RaSrPd2O6 (P3m1) by LDA -> calculated band-gap energy 1.4 eV
Ga4PAs2Sb (P-4m2) by PET-OMat-S (machine-learned potential) -> lowest optical phonon frequency at Γ (imaginary shown as negative) 55.04 1/cm
H5NI2 (Imm2) by vdW-DF3-opt1 -> lowest optical phonon frequency at Γ (imaginary shown as negative) 53.52 1/cm
Co2SiGe2 (P-3m1) by SevenNet-l3i5 (machine-learned potential) (remark: without LO-TO splitting) -> top zone-centre optical mode 311 1/cm
AuCu (P-6m2) by LDA -> ΔHf 0.0 eV/atom [observed: AuCu (P4/mmm): formation enthalpy = -17.99 kJ/mol (320 K, liquid tin solution calorimetry)]
AgAlSiS4 (I-4) by PET-MAD-S 1.6+D3(BJ) (machine-learned potential) -> B0 44 GPa
Fr2CsH3 (I4/mmm) by PBEsol -> εs 11
IrO2 (P42/mnm) by optB88-vdW (remark: doubtful: the result may have an error that comes from the set-up or the analysis) -> lowest optical phonon frequency at Γ (imaginary shown as negative) 79.17 1/cm
YPd4Ag (F-43m) by HSE06 (remark: doubtful: it includes the strain energy of another functional's geometry) -> ΔHf -0.7 eV/atom
TiSiC2 (R3m), +0.5% [0001] uniaxial strain by r2SCAN -> ΔE vs. the undeformed cell 0.303 meV atom⁻¹, uniaxial stress (+ tensile, − compressive) 1.744 GPa
WPtCu (P-6m2), in the unit cell of NbPtCu by HSE06 -> electronic density of states near the Fermi level (within about 0.2 eV) 0.332 states/eV per atom, mean magnitude of the group velocity on the Fermi surface 6.011 10⁵ m/s
Ga4SiGeSe2 (I-4) by r²SCAN+D3(BJ) (remark: doubtful) -> εs 15